{"compound": "ordered Hf₀.₅Zr₀.₅WSeTe₃", "space_group": "Pm, monoclinic", "method": "rev-vdW-DF2", "near-Fermi-level density of states (DOS, window half-width ≈ 0.4 eV) [states/eV per atom]": 0.626}
{"compound": "chalcopyrite AgInSe₂", "space_group": "I4̄2d, tetragonal", "system": "(110) plane strained biaxially by -0.5%", "method": "HSE06", "calculated energy gap [eV]": 1.0, "measured": "unstrained AgInSe2 (I-42d): band gap 1.18 eV"}
{"compound": "MgCu₂SiS₄", "space_group": "Pmn2₁, orthorhombic", "system": "(100) plane strained biaxially by +0.75%", "method": "HSE06", "calculated energy gap [eV]": 3.1, "measured": "unstrained MgCu2SiS4 (Pmn21): band gap 3.2 eV (powder, UV/Vis/NIR diffuse reflectance)"}
{"compound": "Ba₂Bi₂O₅", "space_group": "P2₁/c, monoclinic", "system": "1.5 GPa", "method": "PBEsol", "electron effective mass [m₀]": 0.57}
{"compound": "Cr₄Sn", "space_group": "I4/m, tetragonal", "method": "OFR2", "near-Fermi-level density of states (DOS, window half-width ≈ 0.2 eV) [states/eV per atom]": 0.510}
{"compound": "FrRb₂TaTe₄", "space_group": "P4̄2c, tetragonal", "system": "P222 configuration, 33% heteroatomic pairs", "method": "r²SCAN", "orientationally averaged effective hole mass (harmonic average) [m₀]": 0.996, "energy relative to the ordered I4̄2m structure [meV/atom]": 4.974}
{"compound": "ordered MgPt₂Al₀.₅Ga₁.₅", "space_group": "C2/c, monoclinic", "method": "PET-OMAD-S (machine-learned potential)", "ΔHf [eV atom⁻¹]": -0.7}
{"compound": "U2N3I3", "space_group": "Pm", "method": "HSE06", "remark": "doubtful", "calculated energy gap [eV]": 0.0}
{"compound": "CrVF6", "space_group": "R-3", "method": "GAM", "maximum local spin moment [μ_B]": 3.145}
{"compound": "tetradymite (Bi₂Te₂S)", "space_group": "R3̄m, rhombohedral", "system": "[11̄00], [0001] shear strain component = +2.25%", "method": "BEEF-vdW", "calculated min. direct gap [eV]": 0.563, "measured": "unstrained Bi2Te2S (R-3m): band gap 0.22 eV (polycrystal, from the Seebeck coefficient against temperature)"}
{"compound": "ordered Sb₂SSe₁.₅Te₀.₅", "space_group": "Pm, monoclinic", "method": "rev-vdW-DF2", "density [g/cm3]": 5.477, "avg. NN distance rNN [angstrom]": 2.797, "unit cell dimension a [angstrom]": 6.943, "unit-cell edge length b [angstrom]": 4.042, "length of lattice vector c [angstrom]": 9.893, "conventional unit cell angle β [degrees]": 90.86}
{"compound": "Ba₃NiRu₂Ir₃As₆", "space_group": "F222, orthorhombic", "system": "biaxially strained by +2.4% in the (100) plane, cell otherwise fixed", "method": "HISS", "calculated energy gap [eV]": 0.0}
{"compound": "Cs4RbAuO2Se", "space_group": "P4/mmm", "method": "TASK", "remark": "doubtful", "orientationally averaged effective hole mass (harmonic average) [m₀]": 2.006}
{"compound": "CuMn₂Al₃", "space_group": "P4/mmm, tetragonal", "method": "SevenNet-0 (machine-learned potential)", "bulk modulus K [GPa]": 147}
{"compound": "C₇BrF₄N", "space_group": "Pna2₁, orthorhombic", "system": "3 GPa", "method": "revM11", "calculated min. direct gap [eV]": 9.076}
{"compound": "Al₅Sc₃", "space_group": "Cmmm, orthorhombic", "system": "constrained to the Mg₅Sc₃ lattice", "method": "PBEsol", "avg. NN distance rNN [angstrom]": 3.022, "mean first-shell distance ⟨R⟩ for the Al site [angstrom]": 3.231}
{"compound": "antifluorite Mg2Ge", "space_group": "Fm-3m", "method": "r²SCAN", "volume [Å³/atom]": 21}
{"compound": "Ca₃Au₂Zn₂Sb₄", "space_group": "P3̄m1, trigonal", "system": "(0001) plane strained biaxially by -2.4%", "method": "PBEsol", "volume [Å³/atom]": 24}
{"compound": "Cs₂NiF₅", "space_group": "P4/mmm, tetragonal", "method": "r²SCAN", "remark": "doubtful", "orientationally averaged effective hole mass (harmonic average) [m₀]": 1.546}
{"compound": "Zn₃Al₂O₆", "space_group": "R3m, rhombohedral", "method": "LDA", "electron effective mass [m₀]": 0.29}
{"compound": "MoIr3", "space_group": "P63/mmc", "system": "-1.5% biaxial strain in the (0001) plane", "method": "HSE06", "calculated energy gap [eV]": 0.0}
{"compound": "VAu", "space_group": "P4/mmm, tetragonal", "system": "uniaxially strained by -3% along [001]", "method": "rSCAN", "near-Fermi-level density of states (DOS, window half-width ≈ 0.2 eV) [states/eV per atom]": 1.214, "mean carrier speed at the Fermi energy [10⁵ m/s]": 3.462}
{"compound": "Mn₃Sn", "space_group": "Pm3̄m, cubic", "method": "r²SCAN+rVV10", "remark": "not the ground state", "net spin moment [μ_B/atom]": 2.8}
{"compound": "TaCo₃Al₂", "space_group": "P4/mmm, tetragonal", "method": "MACE-MPA-0 (machine-learned potential)", "bulk modulus K [GPa]": 196}
{"compound": "Ag₆Si", "space_group": "P4/mmm, tetragonal", "method": "BEEF-vdW", "calculated energy gap [eV]": 0.0}
{"compound": "Sr₄GaSi₃", "space_group": "Pmm2, orthorhombic", "system": "uniaxially strained by +1% along [001]", "method": "r²SCAN", "unit cell dimension a [angstrom]": 4.141, "unit-cell edge length b [angstrom]": 4.779, "length of lattice vector c [angstrom]": 11.62, "density [g/cm3]": 3.641, "avg. NN distance rNN [angstrom]": 2.906, "smallest first-neighbour distance of gallium [angstrom]": 2.550}
{"compound": "ordered In₀.₈Al₀.₂P₀.₄Sb₀.₆", "space_group": "Imm2, orthorhombic", "method": "SOGGA", "ΘD (elastic) [K]": 233.9}
{"compound": "Mn₃PtPdNi₇", "space_group": "Pmmm, orthorhombic", "system": "6 GPa", "method": "LDA+SOC", "net spin moment [μ_B/atom]": 1.0}
{"compound": "wurtzite-stannite Cu₂ZnSnS₄", "method": "M06-HF", "calculated min. direct gap [eV]": 7.252}
{"compound": "Ti₄ZnRh", "space_group": "P4/nmm, tetragonal", "system": "uniaxially strained by +0.75% along [110]", "method": "r²SCAN", "near-Fermi-level density of states (DOS, window half-width ≈ 0.4 eV) [states/eV per atom]": 0.649, "strain energy per atom [meV/atom]": 0.295, "uniaxial stress (tension positive) [GPa]": 1.212}
{"compound": "HfS₂", "space_group": "R3̄m, rhombohedral", "method": "r²SCAN+rVV10", "density [g/cm3]": 5.468, "avg. NN distance rNN [angstrom]": 2.542, "unit cell dimension a [angstrom]": 3.630, "length of lattice vector c [angstrom]": 19.37, "mean bond length between the Hf site and its 6 nearest neighbours [angstrom]": 2.542, "measured": "HfS2 (P-3m1): density 6.03 g/cm³"}
{"compound": "rutile SnO₂", "system": "(100) plane strained biaxially by -3%", "method": "vdW-DF3-opt1", "calculated energy gap [eV]": 1.4, "measured": "unstrained SnO2 (rutile, P42/mnm): band gap 3.7 eV (0 K)"}